LiPaO₃ (space group Immm, no. 71) | r2SCAN | energy of formation -3.32 eV per atom
cesium chromium trichloride (space group C2/c, no. 15) | r2SCAN+rVV10 | energy of formation -1.89 eV per atom
Cs₂NaBF₆ (space group Fm3̄m, no. 225) | r2SCAN | energy of formation -2.75 eV per atom
NaAl(CO3)(OH)2 (space group Imma) | r2SCAN | energy of formation -1.97 eV per atom [experimental value: formation enthalpy -1963 kJ/mol (powder, 298 K, HCl solution calorimetry)]
Ca4PtP2 (space group R-3m) | HSE06 | energy of formation -1.05 eV per atom
RbLiMoO4 (space group Cc) | r2SCANh | energy of formation -2.29 eV per atom
Na₂PdH₄ (space group I4/mmm, no. 139) | r2SCANh | energy of formation -0.34 eV per atom
PbBiOSF (space group Pnma, no. 62) | r2SCAN+rVV10 | energy of formation -1.42 eV per atom
Na₂CoSi₄O₁₀ (space group P1̄, no. 2) | r2SCAN+U | energy of formation -2.74 eV per atom
TaReTe (space group P4/nmm, no. 129), non-spin-polarized | PBE | energy of formation 0.09 eV per atom
VCrAs2 (space group Pmn21) | PBEsol | energy of formation -0.38 eV per atom
Ni₄Be₂Al₃ (space group I4/mmm, no. 139) | r2SCAN | energy of formation -0.54 eV per atom
Ba₃Gd₂Th₅As₁₀ (space group R3̄m, no. 166) | r2SCAN+rVV10 | energy of formation -1.62 eV per atom
Na₁₀Mn₁₃P₁₂ (space group Pmm2, no. 25) | r2SCAN | energy of formation -0.66 eV per atom
CeLuPaO6 (space group Cmcm) | r2SCAN+U | energy of formation -3.97 eV per atom
Rb₄CuAlTe₄ (space group I222, no. 23) | r2SCAN+rVV10 | energy of formation -0.98 eV per atom
gadolinia (space group Pnma, no. 62) | r2SCAN | energy of formation -3.62 eV per atom [experimental value: Gd2O3 (Ia-3): formation enthalpy -433.9 kcal/mol, or -3.763 eV/atom (298 K, combustion calorimetry)]
cobalt monoxide (space group P6₃/mmc, no. 194) | HSE06+D3 | energy of formation -1.42 eV per atom [experimental value: CoO (Fm-3m): formation enthalpy -56.9 kcal/mol (298 K)]
ferrous fluoride (space group P3̄1m, no. 162) | r2SCAN+U | energy of formation -2.48 eV per atom [experimental value: FeF2 (P42/mnm): formation enthalpy -703 kJ/mol (298 K)]
InSn₂Br₅ (space group I4/mcm, no. 140) | HSEsol | energy of formation -0.78 eV per atom
vanadium(III) bromide (space group R3̄c, no. 167) | r2SCAN+U | energy of formation -0.94 eV per atom [experimental value: VBr3 (R-3): formation enthalpy -447.9 kJ/mol (298 K)]
PbB₂O₃F₂ (space group P31m, no. 157) | r2SCAN | energy of formation -2.60 eV per atom
BaPdSi3 (space group I4mm) | r2SCAN | energy of formation -0.50 eV per atom
Bi₂ThSe₅ (space group P3̄m1, no. 164) | r2SCAN+rVV10 | energy of formation -0.97 eV per atom